## CoAu<sub>2</sub>Cu in C2/m, +6.75% shear strain between [100] and [010]
WC results
calculated band gap: 0.00 eV

## B2 ruthenium aluminide
DFT (PBE) results
average DOS within approximately ±0.2 eV of the Fermi level: 0.822 states/eV per atom
average Fermi velocity: 5.417 10⁵ m/s
polycrystalline shear modulus in the Voigt-Reuss-Hill approximation: 105.8 GPa
VRH-averaged elastic modulus E: 269.6 GPa
C<sub>11</sub>: 311.4 GPa
C<sub>12</sub>: 143.3 GPa
measured: shear modulus = 106 GPa (polycrystal, experimental column of Table 8), Young's modulus = 271 GPa (polycrystal, experimental column of Table 8)

## AlB<sub>2</sub>N<sub>2</sub>P in P3m1
SCAN results
remark: doubtful
reciprocal of the direction-averaged inverse hole effective mass: 0.380 m0

## NbW<sub>2</sub>Ge<sub>3</sub>Si<sub>3</sub> in I4mm, -2% biaxial strain in the (100) plane
r2SCAN meta-GGA results
V/N: 14.2 Å^3/atom